Computed values

| compound | symmetry | theory | remark | result | experimental value |
|---|---|---|---|---|---|
| K4InI5 | I4/mmm | r2SCAN+rVV10 | - | calculated E_g^dir 2.13 eV; calculated SOC-corrected band gap 2.06 eV | - |
| K2UWO6 | I4/mmm | hybrid DFT (HSE06) | - | calculated E_g^dir 1.31 eV | - |
| ZrVO4 | Cmmm | hybrid DFT (HSE06) | - | calculated E_g^dir 2.82 eV | - |
| Sm6TcO12 | R-3 | DFT (r2SCAN) | 4f levels left out | calculated E_g^dir 0.36 eV | - |
| C12H8Cl2N2O5 | Cc | r2SCAN+rVV10 | - | calculated E_g^dir 1.40 eV | - |
| Na3BP2O8 | C2/c | hybrid DFT (HSE06) | - | calculated E_g^dir 7.19 eV; calculated SOC-corrected band gap 7.19 eV | - |
| Rb4GeS4 | P4_2/nmc | hybrid DFT (HSE06) | - | calculated E_g^dir 3.60 eV; calculated SOC-corrected band gap 3.59 eV | - |
| barium bromide iodide | Pnma | hybrid DFT (HSE06) | - | calculated E_g^dir 4.44 eV; calculated SOC-corrected band gap 4.15 eV; calculated min. direct gap (incl. SOC) 4.15 eV | band gap 5.58 eV (measured exciton peak), optical gap 5.35 eV (exciton peak in VUV luminescence excitation spectrum) |
| CaFeGe | P4/nmm | hybrid DFT (HSE06) | - | calculated E_g^dir 0.50 eV | - |
| K4BaP2S8 | Ibam | hybrid DFT (HSE06) | - | calculated E_g^dir 3.98 eV; calculated SOC-corrected band gap 3.96 eV | - |
| Na3NpPu3S8 | R-3m | r2SCAN+rVV10 | - | calculated E_g^dir 0.60 eV; calculated SOC-corrected band gap 0.33 eV | - |
| Ag3FeF8 | P1 | r2SCAN+U | - | calculated E_g^dir 0.41 eV | - |
| Y2ScIn3Te6 | C2/m | hybrid DFT (HSE06) | - | calculated E_g^dir 0.71 eV; calculated SOC-corrected band gap 0.00 eV | - |
| Li2Tl2PuSe4 | C2/m | hybrid DFT (HSE06) | - | calculated E_g^dir 1.27 eV | - |
| BaMgZnO3 | Cmcm | DFT (r2SCAN) | - | calculated E_g^dir 2.99 eV | - |
| Pt2In2O7 | Fd-3m | GW (G₀W₀@r2SCAN) | - | calculated E_g^dir 3.63 eV; quasiparticle renormalization factor Z at the VBM 0.76; quasi-particle pole strength at the conduction band bottom 0.81; calculated SOC-corrected band gap 3.42 eV; calculated min. direct gap (incl. SOC) 3.42 eV | - |